Computed values

caesium bromide in P6₃/mmc by PBEsol -> mean atomic volume 46.5 Å3/atom
Ni2GaAl in Fm-3m by LDA -> mean atomic volume 11.5 Å3/atom
cristobalite-type germanium oxide in P4₁2₁2 by LDA -> mean atomic volume 13.6 Å3/atom [measured: GeO2 (P42/mnm): volume = 9.26 Å³/atom (diffraction)]
Ba4MgAl in P4/mmm by r2SCAN -> mean atomic volume 47.9 Å3/atom
LiHfPdAl in F-43m by r2SCAN -> mean atomic volume 15.5 Å3/atom
Mg₂InN in R-3m by OFR2 -> mean atomic volume 16.6 Å3/atom
In3Al2N5 in I-4m2 by MACE-MPA-0 (machine-learned potential) -> mean atomic volume 13.6 Å3/atom
Al₄AsSb₃ in I-42m by PET-OMAD-S (machine-learned potential) -> mean atomic volume 27.4 Å3/atom
ZrRh₂Cu in Fm-3m by SevenNet-l3i5 (machine-learned potential) -> mean atomic volume 15.5 Å3/atom
B₂NP in R3m, biaxial ε∥ = +1.5%, (0001) plane by SevenNet-l3i5 (machine-learned potential) -> mean atomic volume 8.5 Å3/atom
AgHg2InSe4 in I-42m, -1% biaxial strain in the (001) plane by SCAN+rVV10 -> mean atomic volume 28.0 Å3/atom
tricopper silicide in I4/mmm by r2SCAN+rVV10 -> mean atomic volume 11.5 Å3/atom
In₂Al₂AsP₃ in P-4m2 by PBEsol -> mean atomic volume 23.4 Å3/atom
VW in P2₁/m by SCAN -> mean atomic volume 14.4 Å3/atom
Na₂SrSiO₄ in I-42m by SevenNet-l3i5 (machine-learned potential) -> mean atomic volume 13.5 Å3/atom
Ca₂ZnAl₆ in C2/m by HSE06 -> mean atomic volume 20.3 Å3/atom
RbKAu₂SeS in Amm2, biaxial ε∥ = -0.5%, (001) plane by SCAN+rVV10 -> mean atomic volume 29.1 Å3/atom
LiCoBr₄ in I-4 by LDA -> mean atomic volume 25.5 Å3/atom
Ta₃Rh₅ in Amm2 by r2SCAN -> mean atomic volume 15.1 Å3/atom
Na2SrBiF in P4/mmm by PBEsol -> mean atomic volume 23.8 Å3/atom
InAlSSe in Pm by PET-MAD-S 1.6+D3(BJ) (machine-learned potential) -> mean atomic volume 25.5 Å3/atom
BSeCl in Amm2, +2% uniaxial strain parallel to [010] by PET-OMAD-S+D3(BJ) (machine-learned potential) (remark: doubtful: it relaxed to a cell whose proportions differ from the given one's by over 8%) -> mean atomic volume 22.8 Å3/atom
Sr4CdPbP2As2 in Pm by MACE-MPA-0 (machine-learned potential) -> mean atomic volume 30.6 Å3/atom
Ba2AsCl in P4/mmm by MS0 -> mean atomic volume 36.2 Å3/atom
zinc gallium telluride in R-3m by rVV10 -> mean atomic volume 31.2 Å3/atom
elemental silicon-III, -1.2% uniaxial strain parallel to [111] by PET-MAD-S 1.6 (machine-learned potential) -> mean atomic volume 18.2 Å3/atom [measured: unstrained Si (Ia-3): volume = 18.26 Å³/atom (diffraction)]
Cd2Sn3O8 in C2/m, at 6 GPa by LDA -> mean atomic volume 12.7 Å3/atom
ZnFeSe₂ in P-4m2 by LDA (remark: not the ground state) -> mean atomic volume 18.9 Å3/atom
Zr₃TaC₂N₂ in R-3m, biaxial ε∥ = +1.5%, (0001) plane by PET-OMat-S (machine-learned potential) -> mean atomic volume 12.3 Å3/atom
SnSi₅ in I-4m2, -1.5% uniaxial strain parallel to [001] by r2SCAN -> mean atomic volume 22.1 Å3/atom
Sr₃SnO₄ in Amm2 by N12-SX -> mean atomic volume 17.2 Å3/atom
FrBiCl₆ in R-3 by SOGGA -> mean atomic volume 31.2 Å3/atom